Y3RuSe (space group #11) | r2SCAN+rVV10 | average volume per atom: 26.0 Å³ per atom
AuGaAl (space group #129) | r2SCAN meta-GGA | average volume per atom: 18.4 Å³ per atom
Cr2Mn3Ga (space group P4/mmm) | r2SCAN meta-GGA | average volume per atom: 14.4 Å³ per atom
Ce2SeCl2 (space group #166) | r2SCAN+rVV10 | average volume per atom: 28.3 Å³ per atom
LaTaAsO (space group P4/nmm) | r2SCAN meta-GGA | average volume per atom: 19.5 Å³ per atom
6H-perovskite Ba3ZrIr2O9 | r2SCAN meta-GGA | average volume per atom: 13.9 Å³ per atom
SmCuPCl (space group #166) | r2SCAN+rVV10 | average volume per atom: 21.2 Å³ per atom
Sc2SnS (space group #166) | r2SCAN meta-GGA | average volume per atom: 20.8 Å³ per atom
ScZr3C2 (space group #164) | r2SCAN meta-GGA | average volume per atom: 17.6 Å³ per atom
Ce3Ni2Ga2 (space group #57) | r2SCAN meta-GGA | average volume per atom: 20.9 Å³ per atom
ordered W0.5Mo0.5TeSe (space group #187) | r2SCAN+rVV10 | average volume per atom: 23.0 Å³ per atom
La5Rh2Ga5 (space group C2/m) | r2SCAN meta-GGA | average volume per atom: 24.8 Å³ per atom
Rb2NaPuO4 (space group P2/m) | r2SCAN meta-GGA | average volume per atom: 17.0 Å³ per atom
YMn6Co6 (space group #71) | r2SCAN meta-GGA | average volume per atom: 13.5 Å³ per atom
C19H16N2O4 (space group #1) | r2SCAN+rVV10 | average volume per atom: 9.0 Å³ per atom [observed: volume 9.48 Å³/atom (298 K, diffraction)]
Ru2PdAl3 (space group #123) | r2SCAN meta-GGA | average volume per atom: 13.5 Å³ per atom